Simulation summary

In experiments on NaNCS (Pnma), the volume is 19.36 Å³/atom (diffraction). RPBE predicts that NaNCS (space group R3m, #160) has a volume of 22.5 Å³ per atom.
As measured, PtS (P42/mmc) has a volume of 18.36 Å³/atom (diffraction). DFT (LDA) gives platinum(II) sulfide (PtS) (space group P4$_{2}$/mmc, #131) a volume of 18.1 Å³ per atom.
When Pt2La (Fd-3m) is measured, the volume is 19.63 Å³/atom (diffraction). PET-OMAD-S (machine-learned potential) gives C15 Pt$_{2}$La (space group Fd$\bar{3}$m, #227) a volume of 19.6 Å³ per atom.
PET-OMat-S (machine-learned potential) gives ordered Ga$_{0.5}$Sc$_{0.5}$N (space group P3m1, #156) a volume of 13.2 Å³ per atom.
DFT (PBE) gives NbAl$_{2}$Ir intermetallic (space group P4/mmm, #123) a volume of 15.4 Å³ per atom.
Experiment gives Nb3Sn (Pm-3n) a volume of 18.42 Å³/atom (diffraction). DFT (PBEsol) gives A15 niobium-tin (space group Pm$\bar{3}$n, #223) a volume of 18.1 Å³ per atom.
Experimentally, LaPb3 (Pm-3m) has a volume of 29.52 Å³/atom (diffraction). PET-OMAD-S (machine-learned potential) gives LaPb3 (space group Pm-3m) a volume of 29.5 Å³ per atom.
Experimentally, InN (P63mc) at ambient pressure has a volume of 15.39 Å³/atom (diffraction). r2SCAN+D3(BJ) gives wurtzite InN (space group P63mc) (at 5 GPa) a volume of 15.0 Å³ per atom.